Simulation summary

[BEEF-vdW] SnCu₂Sr₂Se₅ (C2/m) (remark: doubtful: it includes the strain energy of another functional's geometry): heat of formation = -0.95 eV/atom
[MACE-MPA-0 (machine-learned potential)] LaBaO (P4/nmm): heat of formation = -1.96 eV/atom
[r²SCAN] PtCo₂ (P3̄m1), +2% (0001) biaxial strain: electronic DOS in a window of about ±0.2 eV centered on the Fermi energy = 0.756 states/eV per atom, average electron speed at the Fermi level = 4.201 10⁵ m/s, spin polarisation in the vicinity of the Fermi level = -60.36 %, largest atomic spin magnetic moment = 2.088 Bohr magnetons
[HSE06] PbTlGeO₃F (P6̄m2), external pressure of 15 GPa: theoretical smallest direct gap = 3.443 eV
[HSEsol] Ag₂Au₅V (I4/mmm): magnetization M = 0.33 μB/atom
[PBEsol+D3(BJ)] wurtzite ZnS (P63mc), +2.4% shear strain between [1-100] and [11-20]: directional harmonic mean hole mass ⟨1/m_h*⟩⁻¹ = 0.433 m_e [measured: unstrained ZnS (P63mc): hole mass 0.49 m_e (in the basal plane, top)]
[LDA] Ta₃B₄ (Immm): electronic DOS in a window of about ±0.2 eV centered on the Fermi energy = 0.268 states/eV per atom
[PET-MAD-S 1.6 (machine-learned potential)] In₄N₂PAs (Aem2): volume = 20.5 Å³ per atom
[HISS+SOC] Nb2SSeTe2 (P3m1), +1% biaxial strain in the (0001) plane, other dimensions held: theoretical bandgap energy = 0.00 eV
[r²SCAN] Zr2FeSi2 (C2/m): volume = 16.0 Å³ per atom
[r2SCAN+D3(BJ)] C₂N₄O₄Te₃ (C2/c), -1.2% [010] uniaxial strain: E_strain = 0.395 meV atom⁻¹, applied uniaxial stress (σ > 0 for tension) = -0.630 GPa
[GLLB-SC] HgPbCdMgSe₄ (I4̄), external pressure of 4.5 GPa: theoretical smallest direct gap = 2.474 eV